## C14 ScMn2 (P63/mmc)
B3LYP results
magnetic moment per atom: 0.0 μ_B/atom

## Nb₂CAs MAX phase (P6₃/mmc, No. 194)
HSEsol results
bulk modulus B_0: 241 GPa
measured: bulk modulus 224 GPa (MAX phase)

## VAgCs₂S₄ (Fddd, No. 70)
LAK results
calculated lowest direct bandgap: 1.88 eV

## CrOCl (Pmmn), on the r2SCAN+U+rVV10 structure
HISS results
calculated energy band gap: 4.4 eV
measured: band gap 2.8 eV (bulk)

## Bi₂Ca (Cmcm, No. 63)
BLYP results
unit-cell edge length a: 4.848 Å
unit-cell parameter b: 17.993 Å
c-axis length: 4.662 Å
measured: a = 4.721, c = 4.619 Å (ZrSi2-type orthorhombic, 273 K, Cmcm setting, powder X-ray diffraction, on the paper's own axes)

## caesium silver bismuth chloride double perovskite (Fm3̄m, No. 225)
revPBE+D3 results
unit-cell edge length a: 10.871 Å
measured: a = 10.777 Å (double perovskite)

## α-strontium metasilicate (C2/c, No. 15)
rVV10 results
unit-cell edge length a: 12.393 Å
unit-cell parameter b: 7.180 Å
c-axis length: 10.994 Å
lattice parameter β: 111.49 deg
measured: a = 12.305, b = 7.129, c = 10.861 Å (single crystal, single-crystal diffraction, on the paper's own axes)

## K3SmAs2S8 (C2/c), on the r2SCAN+rVV10 structure
G₀W₀@PBE results
remark: 4f levels left out
calculated energy band gap: 3.3 eV
measured: band gap 2.2 eV (UV/vis/NIR spectroscopy)